ZrSnGe4Si2O16 in Cm, ε_[001] = -2.4%, uniaxial | r²SCAN | lattice constant a 8.970 Å | lattice constant b 5.869 Å | lattice constant c 9.752 Å | density 5.854 g/cm³ | mean distance to the nearest neighbour 1.853 Å | shortest distance from Zr to its first shell of neighbours 2.010 Å
CuPt-ordered InGaSb2 in R3m, -2.4% uniaxial strain along [0001] | GGA-PBE | lattice constant a 4.572 Å | lattice constant c 21.77 Å | density 5.410 g/cm³ | mean distance to the nearest neighbour 2.724 Å | shortest distance from In to its first shell of neighbours 2.816 Å | longest distance from In to its first shell of neighbours 2.834 Å
Ti3TaSi4 in Pmmm | GGA-PBEsol | lattice constant a 3.557 Å | lattice constant b 4.310 Å | lattice constant c 7.555 Å | density 6.263 g/cm³ | mean distance to the nearest neighbour 2.586 Å | shortest distance from Ta to its first shell of neighbours 2.622 Å
PtMn in P4/mmm, ε_[001] = +3%, uniaxial | GGA-PBEsol (remark: doubtful: the run may have ended in a false, metastable or unconverged electronic or spin state) | lattice constant a 2.714 Å | lattice constant c 3.807 Å | density 14.81 g/cm³ | mean distance to the nearest neighbour 2.703 Å | shortest distance from Mn to its first shell of neighbours 2.703 Å | longest distance from Mn to its first shell of neighbours 2.714 Å [expt.: unstrained PtMn (L1_0, P4/mmm): a = 2.83, c = 3.665 Å (primitive tetragonal cell)]
Sc2InAlO6 in R3, under 4 GPa pressure | r²SCAN | lattice constant a 5.208 Å | lattice constant c 13.88 Å | density 5.009 g/cm³ | mean distance to the nearest neighbour 1.966 Å | shortest distance from O to its first shell of neighbours 1.894 Å | longest distance from O to its first shell of neighbours 2.266 Å
beta-H2NiO2 | rev-vdW-DF2 | lattice constant a 3.143 Å | lattice constant c 4.445 Å | density 4.049 g/cm³ | mean distance to the nearest neighbour 1.198 Å | shortest distance from Ni to its first shell of neighbours 2.071 Å | longest distance from Ni to its first shell of neighbours 2.071 Å [expt.: a = 3.126, c = 4.605 Å (X-ray powder diffraction), density = 3.948 g/cm³ (β)]
Nb2VN3 in P-3m1 | GGA-PBEsol | lattice constant a 3.026 Å | lattice constant c 7.441 Å | density 7.846 g/cm³ | mean distance to the nearest neighbour 2.126 Å | shortest distance from V to its first shell of neighbours 2.075 Å | longest distance from V to its first shell of neighbours 2.075 Å
orthorhombic TiNiSi in Pnma, -1% biaxial strain in the (010) plane | GGA-PBEsol | lattice constant a 6.032 Å | lattice constant b 3.660 Å | lattice constant c 6.883 Å | density 5.886 g/cm³ | mean distance to the nearest neighbour 2.373 Å | shortest distance from Si to its first shell of neighbours 2.281 Å [expt.: TiNiSi (Pnma): a = 6.139 Å (powder, Guinier X-ray diffraction, on the paper's own axes)]
Sn2Ge3S2Te3 in Cm, ε_[010] = -2.4%, uniaxial | r²SCAN | lattice constant a 7.784 Å | lattice constant b 4.061 Å | lattice constant c 17.18 Å | density 5.535 g/cm³ | mean distance to the nearest neighbour 2.702 Å | shortest distance from Sn to its first shell of neighbours 2.703 Å
W5Mo2 in Fmmm, biaxial ε∥ = -1.5%, (001) plane | GGA-PBE | lattice constant a 3.131 Å | lattice constant b 4.426 Å | lattice constant c 31.89 Å | density 16.70 g/cm³ | mean distance to the nearest neighbour 2.711 Å | shortest distance from Mo to its first shell of neighbours 2.711 Å
LiMo3S6 in P-3m1 | PBE+D3(BJ) | lattice constant a 3.202 Å | lattice constant c 17.88 Å | density 5.097 g/cm³ | mean distance to the nearest neighbour 2.425 Å | shortest distance from Mo to its first shell of neighbours 2.410 Å | longest distance from Mo to its first shell of neighbours 2.452 Å
Ge2SbGaTe5 in P3m1 | rev-vdW-DF2 | lattice constant a 4.195 Å | lattice constant c 16.77 Å | density 6.334 g/cm³ | mean distance to the nearest neighbour 2.928 Å | shortest distance from Ge to its first shell of neighbours 2.934 Å | longest distance from Ge to its first shell of neighbours 3.004 Å
NaZnAs in P4/nmm, biaxial ε∥ = +2.25%, (001) plane | GGA-PBEsol | lattice constant a 4.217 Å | lattice constant c 6.938 Å | density 4.396 g/cm³ | mean distance to the nearest neighbour 2.729 Å | shortest distance from As to its first shell of neighbours 2.587 Å | longest distance from As to its first shell of neighbours 2.587 Å [expt.: unstrained NaZnAs (P4/nmm): a = 4.176 Å]
ZrSnS2Se2 in Cm | r2SCAN+D3(BJ) | lattice constant a 13.61 Å | lattice constant b 3.728 Å | lattice constant c 6.533 Å | density 4.837 g/cm³ | mean distance to the nearest neighbour 2.601 Å | β of the conventional cell 116.5 °
SrMgHfTiO6 in F-43m, under 2 GPa pressure | GGA-PBEsol | lattice constant a 7.879 Å | density 5.898 g/cm³ | mean distance to the nearest neighbour 2.102 Å | shortest distance from O to its first shell of neighbours 1.919 Å | longest distance from O to its first shell of neighbours 2.021 Å | change in volume -1.064 %
NbWIr6 in P-6m2, +2% uniaxial strain along [0001] | GGA-PBEsol | lattice constant a 5.478 Å | lattice constant c 4.490 Å | density 20.35 g/cm³ | mean distance to the nearest neighbour 2.719 Å | shortest distance from Ir to its first shell of neighbours 2.693 Å | longest distance from Ir to its first shell of neighbours 2.785 Å
Sc2InN3 in Immm, -3% uniaxial strain along [010] | GGA-PBE | lattice constant a 3.280 Å | lattice constant b 4.451 Å | lattice constant c 9.785 Å | density 5.736 g/cm³ | mean distance to the nearest neighbour 2.227 Å | shortest distance from In to its first shell of neighbours 2.225 Å
ordered Hf0.25Zr0.75O2 in R-3m | GGA-PBEsol | lattice constant a 3.577 Å | lattice constant c 35.05 Å | density 7.441 g/cm³ | mean distance to the nearest neighbour 2.187 Å
AuCuSn2 in P-3m1 | GGA-PBEsol | lattice constant a 4.226 Å | lattice constant c 5.249 Å | density 10.18 g/cm³ | mean distance to the nearest neighbour 2.671 Å | shortest distance from Sn to its first shell of neighbours 2.717 Å | longest distance from Sn to its first shell of neighbours 2.828 Å [expt.: a = 4.26, c = 5.269 Å (single crystal, X-ray diffraction)]
Ag2Cu3Al3 in C2/m, at 2 GPa | r²SCAN | lattice constant a 9.334 Å | lattice constant b 4.484 Å | lattice constant c 5.659 Å | density 7.214 g/cm³ | mean distance to the nearest neighbour 2.537 Å | shortest distance from Cu to its first shell of neighbours 2.491 Å
In2GaPAs2 in Imm2 | GGA-PBE | lattice constant a 4.196 Å | lattice constant b 12.67 Å | lattice constant c 5.975 Å | density 5.022 g/cm³ | mean distance to the nearest neighbour 2.512 Å
Hf3Ni2Si3 in Cmcm | r²SCAN | lattice constant a 3.820 Å | lattice constant b 9.790 Å | lattice constant c 12.85 Å | density 10.19 g/cm³ | mean distance to the nearest neighbour 2.441 Å | shortest distance from Ni to its first shell of neighbours 2.263 Å [expt.: a = 3.831, b = 9.862, c = 13.003 Å (diffraction, on the paper's own axes), density = 9.97 g/cm³ (orthorhombic, X-ray density, X-ray diffraction)]
WCrO6 in P21/m, biaxial ε∥ = +2%, (001) plane | rev-vdW-DF2 | lattice constant a 3.974 Å | lattice constant b 3.693 Å | lattice constant c 13.46 Å | density 5.579 g/cm³ | mean distance to the nearest neighbour 1.733 Å | shortest distance from O to its first shell of neighbours 1.587 Å
MnGa2GeO6 in P-6m2 | GGA-PBEsol | lattice constant a 3.209 Å | lattice constant c 12.11 Å | density 5.580 g/cm³ | mean distance to the nearest neighbour 1.927 Å
CuCo5S8 in F-43m, biaxial ε∥ = -0.5%, (111) plane | GGA-PBEsol | lattice constant a 9.220 Å | density 5.209 g/cm³ | mean distance to the nearest neighbour 2.165 Å | shortest distance from Cu to its first shell of neighbours 2.193 Å | longest distance from Cu to its first shell of neighbours 2.195 Å | strain normal to the (111) plane 0.578 %
WMo3S6Se2 in P3m1, biaxial ε∥ = +1.5%, (0001) plane | PBE+D3(BJ) | lattice constant a 3.227 Å | lattice constant c 24.37 Å | density 6.210 g/cm³ | mean distance to the nearest neighbour 2.434 Å | shortest distance from S to its first shell of neighbours 2.409 Å | longest distance from S to its first shell of neighbours 2.424 Å
BiSbO2Te2 in Cmmm, at 4.5 GPa | GGA-PBE | lattice constant a 7.267 Å | lattice constant b 11.66 Å | lattice constant c 3.269 Å | density 7.409 g/cm³ | mean distance to the nearest neighbour 2.430 Å | shortest distance from O to its first shell of neighbours 2.129 Å
HfTi3O8 in C222, +4.5% biaxial strain in the (010) plane | GGA-PBEsol | lattice constant a 5.656 Å | lattice constant b 9.321 Å | lattice constant c 5.663 Å | density 5.007 g/cm³ | mean distance to the nearest neighbour 1.980 Å | shortest distance from Ti to its first shell of neighbours 1.944 Å
ordered Hf0.5Ti0.5C in P4/mmm | r²SCAN | lattice constant a 3.187 Å | lattice constant c 4.492 Å | density 9.111 g/cm³ | mean distance to the nearest neighbour 2.246 Å
zirconium silicate (ZrSiO4) in F-43m | GGA-PBEsol | lattice constant a 8.244 Å | density 2.173 g/cm³ | mean distance to the nearest neighbour 1.680 Å | shortest distance from Zr to its first shell of neighbours 1.942 Å | longest distance from Zr to its first shell of neighbours 1.942 Å [expt.: ZrSiO4 (zircon, I41/amd): density = 4.65 g/cm³ (specific gravity)]
CuPt-ordered GaAs0.5Sb0.5, biaxial ε∥ = +0.8%, (11-20) plane | GGA-PBEsol | lattice constant a 4.188 Å | lattice constant c 20.60 Å | density 5.386 g/cm³ | mean distance to the nearest neighbour 2.512 Å | shortest distance from Sb to its first shell of neighbours 2.597 Å | longest distance from Sb to its first shell of neighbours 2.663 Å
ordered Hf0.5Zr0.5Se2 in I-4m2 | GGA-PBEsol | lattice constant a 5.271 Å | lattice constant c 10.92 Å | density 6.409 g/cm³ | mean distance to the nearest neighbour 2.631 Å | shortest distance from Zr to its first shell of neighbours 2.638 Å | longest distance from Zr to its first shell of neighbours 2.657 Å